Calculated properties

* normal spinel zinc ferrite: HSE06 maximum local magnetic moment 4.06 μB, μ_0M 1.55 T; vs measured: ordered moment 4 μB (for Fe, 4.2 K); ZnFe2O4 (spinel, Fd-3m): saturation magnetisation 0.088 T (film, nanostructure, sputtered, annealed 500 C in air, nanocrystalline, residual cation disorder, field in plane)
* barium iron oxide (Ba2FeO4) in P2_1/c, no. 14: r2SCAN maximum local magnetic moment 2.79 μB, μ_0M 0.00 T, energy by which FM order is favored over the best competing order -9 meV per magnetic atom
* SrRuO4 in I41/a: r²SCAN+U maximum local magnetic moment 0.81 μB, μ_0M 0.00 T, energy by which FM order is favored over the best competing order -6 meV per magnetic atom
* TiMnSn4 intermetallic in P6_222, no. 180: r2SCAN maximum local magnetic moment 3.66 μB, μ_0M 0.27 T, absolute spin polarisation at the Fermi level 12 %, energy by which FM order is favored over the best competing order 46 meV per magnetic atom
* scandium molybdenum silicide (ScMoSi) in P-62m, no. 189: r2SCAN (remark: the magnetic order is undecided) maximum local magnetic moment 0.56 μB, μ_0M 0.17 T, absolute spin polarisation at the Fermi level 28 %, energy by which FM order is favored over the best competing order 3 meV per magnetic atom
* scandium oxide (Sc2O) in P-3m1, no. 164: r2SCAN maximum local magnetic moment 0.27 μB, μ_0M 0.00 T, absolute spin polarisation at the Fermi level 0.00 %, energy by which FM order is favored over the best competing order -40 meV per magnetic atom
* Sr4MnTi3O12 in Im-3m: r²SCAN+U maximum local magnetic moment 2.58 μB, μ_0M 0.00 T, energy by which FM order is favored over the best competing order -3 meV per magnetic atom
* VCo2Ni intermetallic in R-3m, no. 166: r2SCAN maximum local magnetic moment 1.13 μB, μ_0M 0.30 T, absolute spin polarisation at the Fermi level 37 %
* lutetium selenide (Lu2Se) in P6_3/mmc, no. 194: optB86b-vdW (remark: the magnetic order is undecided) maximum local magnetic moment 0.16 μB, μ_0M 0.14 T, absolute spin polarisation at the Fermi level 26 %
* samarium gadolinium aluminum oxide (SmGd3Al4O12) in Pm, no. 6: r2SCAN (remark: 4f moments left out; the magnetic order is undecided) maximum local magnetic moment 6.87 μB, μ_0M 0.39 T, energy by which FM order is favored over the best competing order -1 meV per magnetic atom
* V3Ni7 intermetallic in C2/m, no. 12: r2SCAN maximum local magnetic moment 0.96 μB, μ_0M 0.32 T, absolute spin polarisation at the Fermi level 24 %, energy by which FM order is favored over the best competing order 5 meV per magnetic atom
* CaMn4O8 in P21/c: r²SCAN+U maximum local magnetic moment 3.28 μB, μ_0M 0.00 T, energy by which FM order is favored over the best competing order -11 meV per magnetic atom
* Mg2CrGa3 in Cmcm: r2SCAN maximum local magnetic moment 2.92 μB, μ_0M 0.00 T, absolute spin polarisation at the Fermi level 0.00 %, energy by which FM order is favored over the best competing order -342 meV per magnetic atom
* CaFeOSe in Pnma, no. 62: r²SCANh maximum local magnetic moment 3.14 μB, μ_0M 0.00 T, energy by which FM order is favored over the best competing order -90 meV per magnetic atom; vs measured: CaFeOSe (Cmc21): ordered moment 3.52 μB (for Fe, 5 K, powder neutron diffraction)
* perovskite MnVO3 in Pnma: r²SCAN+U maximum local magnetic moment 4.14 μB, μ_0M 0.00 T, energy by which FM order is favored over the best competing order -10 meV per magnetic atom
* LaY3Mn4Si4 in P4mm: r2SCAN maximum local magnetic moment 3.61 μB, μ_0M 0.00 T, absolute spin polarisation at the Fermi level 0.00 %, energy by which FM order is favored over the best competing order -188 meV per magnetic atom
* calcium iridium oxide (Ca4Ir2O9) in C2/m, no. 12: r2SCAN (remark: the magnetic order is undecided) maximum local magnetic moment 0.86 μB, μ_0M 0.24 T, absolute spin polarisation at the Fermi level 100 %
* UPd6Cu intermetallic in P4/mmm, no. 123: r2SCAN maximum local magnetic moment 1.54 μB, μ_0M 0.00 T, absolute spin polarisation at the Fermi level 0.00 %, energy by which FM order is favored over the best competing order -20 meV per magnetic atom
* silver copper cobalt oxide (Ag2CuCoO4) in P2/m, no. 10: r²SCAN+U maximum local magnetic moment 0.94 μB, μ_0M 0.00 T, energy by which FM order is favored over the best competing order -36 meV per magnetic atom
* HfNbFe4 in F-43m: r2SCAN maximum local magnetic moment 2.45 μB, μ_0M 1.04 T, absolute spin polarisation at the Fermi level 15 %, energy by which FM order is favored over the best competing order 82 meV per magnetic atom
* nickel zinc antimonide (Ni15Zn4Sb) in P4/mmm, no. 123: r2SCAN (remark: the magnetic order is undecided) maximum local magnetic moment 0.59 μB, μ_0M 0.00 T, absolute spin polarisation at the Fermi level 0.00 %, energy by which FM order is favored over the best competing order -1 meV per magnetic atom
* magnesium iron oxide (MgFeO4) in Cmcm, no. 63: r2SCAN maximum local magnetic moment 1.20 μB, μ_0M 0.00 T, energy by which FM order is favored over the best competing order -15 meV per magnetic atom
* cubic niobium-tin: r2SCAN (remark: the magnetic order is undecided) maximum local magnetic moment 0.10 μB, μ_0M 0.08 T, absolute spin polarisation at the Fermi level 19 %, energy by which FM order is favored over the best competing order 2 meV per magnetic atom
* Ni3Cu4 in I4/mmm: r2SCAN (remark: the magnetic order is undecided) maximum local magnetic moment 0.70 μB, μ_0M 0.20 T, absolute spin polarisation at the Fermi level 35 %, energy by which FM order is favored over the best competing order 2 meV per magnetic atom
* MnCo7 in Fm-3m: r2SCAN maximum local magnetic moment 3.31 μB, μ_0M 2.07 T, absolute spin polarisation at the Fermi level 56 %, energy by which FM order is favored over the best competing order 125 meV per magnetic atom
* calcium tantalum vanadium oxide (CaTa4VO12) in P1, no. 1: r²SCAN+U maximum local magnetic moment 2.19 μB, μ_0M 0.00 T, energy by which FM order is favored over the best competing order -2 meV per magnetic atom
* nickel indium tungsten oxide (NiInW2O8) in P1, no. 1: r²SCAN+U maximum local magnetic moment 1.69 μB, μ_0M 0.09 T, energy by which FM order is favored over the best competing order -35 meV per magnetic atom
* copper magnesium oxide (CuMg7O8) in P4/mmm, no. 123: r²SCAN+U (remark: the magnetic order is undecided) maximum local magnetic moment 0.62 μB, μ_0M 0.00 T
* Sr4RuO6 in R-3c: r2SCAN maximum local magnetic moment 1.17 μB, μ_0M 0.00 T, energy by which FM order is favored over the best competing order -7 meV per magnetic atom
* barium gadolinium iron oxide (BaGdFe4O7) in P2_1, no. 4: r²SCAN+U maximum local magnetic moment 6.83 μB, μ_0M 0.38 T, energy by which FM order is favored over the best competing order -69 meV per magnetic atom
* lanthanum nickel antimonide (La2NiSb) in Pnma, no. 62: r2SCAN maximum local magnetic moment 0.07 μB, μ_0M 0.00 T, absolute spin polarisation at the Fermi level 0.00 %
* LiMo2O4 in Imma: r²SCAN+U maximum local magnetic moment 1.68 μB, μ_0M 0.00 T, energy by which FM order is favored over the best competing order -104 meV per magnetic atom